Calculated properties

r2SCAN+rVV10 gives the (100) surface of Rb2Pb2Te3 [I213] a specific surface energy of 0.29 J m⁻².
r2SCAN+rVV10 predicts that Ba2CdTe3 [Pnma, #62] has an enthalpy of formation of -1.59 eV atom⁻¹.
HSE06 gives HfTi4N6 [Cmcm] a computed VBM–CBM gap of 0.00 eV.
r2SCAN predicts that BaO4Tm2 [Cmcm, #63] has an enthalpy of formation of -3.63 eV atom⁻¹.
r2SCAN gives CrRh5 [C2/m] a bulk modulus B0 of 239 GPa.
r2SCAN gives calcite-type indium borate [R-3c, #167] a shear elastic modulus of 77 GPa and a Young modulus of 202 GPa.
r2SCAN predicts that Co4FeGa [P3m1, #156] has a computed VBM–CBM gap of 0.00 eV.
r2SCAN+rVV10 predicts that the (20-23) surface of Mg4NiRh [P6222] (no spin) has a specific surface energy of 1.34 J m⁻².
r2SCAN+rVV10 gives In3Te4 [R-3m, #166] a shear elastic modulus of 6 GPa and a Young modulus of 16 GPa.
r2SCAN predicts that Y4AgS2 [R-3m] has a bulk modulus B0 of 70 GPa.
r2SCAN predicts that AlCuLiMg(111) [F-43m, #216] has a specific surface energy of 0.83 J m⁻².
r2SCAN+rVV10 predicts that Cd4HgSe5 [P3m1, #156] has a shear elastic modulus of 14 GPa and a Young modulus of 38 GPa.
the study of doping limits (r2SCAN, against HSE06's band edges) gives BaCaPrBiO6 [P-1] an n-type doping limit below the CBM of 1.45 eV.
r2SCAN+U+rVV10 predicts that tellurantimony (antimony(III) telluride) has an average volume per atom of 32.8 Å^3/atom. Experiment gives it a volume of 31.24 Å³/atom (diffraction).
r2SCAN predicts that clinopyroxene magnesium metagermanate(110) [C2/c, #15] has an electron affinity (semilocal DFT) of 3.89 eV and a VBM depth below vacuum (semi-local functional) of 7.34 eV.
r2SCAN+rVV10 gives Mo4O11Y4 [Pbam, #55] a bulk modulus B0 of 188 GPa.
PBEsol predicts that NbNi6Zr [P-6m2, #187] has a Wulff-averaged surface energy of 2.454 J m⁻², a dominant facet family's share of the equilibrium crystal shape (ECS) area of 36 %, a particle flatness (Wulff model) of 1.01, a Wulff shape elongation of 1, a Wulff crystal sphericity of 0.95 and a ΔEf (5 nm particle) of -0.164 eV atom⁻¹.
r2SCAN gives Ni2Co3O8 [C2/m] an average volume per atom of 9.6 Å^3/atom.
HSE06 with spin-orbit coupling where it matters, at 300 K gives O7Sr3Zr2 [I4/mmm, #139] an n-type DOS effective mass md* at the HSE06 level of 1.02 m_0.
DD-r2SCANH gives Al4O8Ti [C2/m, #12] a computed VBM–CBM gap of 5.61 eV.
r2SCAN predicts that Hf2S3 [C2/m, #12] has a Wulff shape elongation of 1, a particle flatness (Wulff model) of 1.12, a dominant facet family's share of the equilibrium crystal shape (ECS) area of 54 %, a Wulff-averaged surface energy of 0.613 J m⁻², a ΔEf (5 nm particle) of -1.653 eV atom⁻¹ and a Wulff crystal sphericity of 0.85.
r2SCAN+rVV10 gives Bi2Ca(010) [Cmcm, #63] a specific surface energy of 0.54 J m⁻².
r2SCAN predicts that AlBMo MAB phase(010) [Cmcm, #63] has a H2O adsorption energy (r2SCAN) of -0.78 eV, a NH3 adsorption energy (r2SCAN) of -1.16 eV and a r2SCAN adsorption energy difference (H2O minus NH3) of 0.375 eV.
r2SCAN predicts that Al2Ni(114) [I4/mmm, #139] (no spin) has a specific surface energy of 1.73 J m⁻².
r2SCAN+rVV10 gives a neutral S vacancy in Sn3S4 [C2/m] (S-rich) a formation enthalpy of 1.26 eV.
r2SCAN+rVV10 gives scandium aluminate perovskite(010) a VBM depth below vacuum (semi-local functional) of 5.80 eV and an electron affinity (semilocal DFT) of 0.61 eV.
r2SCAN predicts that Ag2CuPSe4(121) [I-4, #82] (remark: may be polar) has a specific surface energy of 0.33 J m⁻².
r2SCAN gives Cd2O8Ru3 [C2/m, #12] a bulk modulus B0 of 147 GPa.
HSE06 predicts that CaLaMnNbO6 [Pc, #7] has a computed smallest direct gap of 3.30 eV.
r2SCAN, against HSE06's band edges gives Pd on In's site in InAl3P4 [P-43m] an EC − ED of 1.91 eV, an acceptor CTL w.r.t. VBM of 1.21 eV and a deepest defect transition level, from the nearer of the VBM and CBM of 1.20 eV.
r2SCAN+rVV10 predicts that the (100) surface of GeTe2 [I-42d] has a specific surface energy of 0.40 J m⁻².
r2SCAN+rVV10 predicts that CaHgO2 [R-3m, #166] has an enthalpy of formation of -1.95 eV atom⁻¹.